* Ti₂SeS (Imm2): r2SCAN electronic density of states near the Fermi level (within about 0.2 eV) 0.175 states/eV per atom, ⟨v_F⟩ 2.471 10⁵ m/s
* Bi4S3Te3, sheet, +2% uniaxial strain in its plane, at right angles to a shortest lattice vector: LDA calculated band gap 0.89 eV
* SnGeSeTe, 2D slab, uniaxial strain of -1.6% parallel to the shortest primitive vector: rev-vdW-DF2 elastic strain energy 0.556 meV atom⁻¹, uniaxial stress (tension positive) -0.595 N/m
* WNbCrN₃ (R32): SevenNet-l3i5 (machine-learned potential) G_VRH 86.89 GPa, modulus of elasticity (Hill average) 234.8 GPa, second-order elastic constant C11 403.3 GPa, second-order elastic constant C12 222.5 GPa, second-order elastic constant C13 142.6 GPa, second-order elastic constant C33 545.7 GPa
* KMoAsCl2 (P-6m2): LDA magnetic moment per atom 0.24 μB/atom
* TiTaAl₂ (Pmmm), 6 GPa: SevenNet-0 (machine-learned potential) volume per atom 15.9 Å³/atom
* cubic LaAlO3 (Pm-3m), +1% uniaxial strain along [110]: PBEsol volume per atom 10.8 Å³/atom; vs observed: unstrained LaAlO3 (Pm-3m): volume = 11.08 Å³/atom (diffraction)
* DyFe4Bi12 (Immm): PBE a 9.655 angstrom, cell length b 9.662 angstrom, cell length c 9.684 angstrom